Fe3GaO6 (space group R3) ((0001)-plane biaxial strain: +0.5%) was studied in LDA, where its maximum spin magnetic moment on a single atom equals 3.643 Bohr magnetons.

cubic perovskite KNiF3 (space group Pm-3m) was studied in r2SCAN, where its maximum spin magnetic moment on a single atom equals 1.713 Bohr magnetons. When it is measured, the ordered moment is 2.2 μB (perovskite, for Ni).

ordered Ni2In0.4Al0.6 (space group Pnnm) was studied in PBE, where its maximum spin magnetic moment on a single atom equals 0.000 Bohr magnetons.

Within PBEsol0, CrO (space group P4_2/mmc) is found to have a maximum spin magnetic moment on a single atom of 3.515 Bohr magnetons.

Within PBE, MgCoF4 (space group Cmmm) is found to have a maximum spin magnetic moment on a single atom of 2.568 Bohr magnetons.

LiHFePO5 (space group P-1) (magnetic ordering: ferromagnetic) was studied in mBJ, where its maximum spin magnetic moment on a single atom equals 4.255 Bohr magnetons.

Within PBE, O3-KCrS2 is found to have a maximum spin magnetic moment on a single atom of 2.953 Bohr magnetons. In experiments on KCrS2 (R-3m), the ordered moment is 3.04 μB (powder, for Cr, neutron diffraction).

Within HSE06, CrNbO4 (space group Cmmm) (spins alternating (110) planes) is found to have a maximum spin magnetic moment on a single atom of 2.466 Bohr magnetons.

Within PBE+U, CuVSiO4 (space group Cmcm) is found to have a maximum spin magnetic moment on a single atom of 1.960 Bohr magnetons.

Within r2SCAN, Cs6V2O7 (space group P2_1/c) is found to have a maximum spin magnetic moment on a single atom of 0.870 Bohr magnetons.

Within PBE, TiV2Ni3 (space group P-3) is found to have a maximum spin magnetic moment on a single atom of 0.000 Bohr magnetons.

CoZnOS (space group P3m1) was studied in LDA+U, where its maximum spin magnetic moment on a single atom equals 2.551 Bohr magnetons.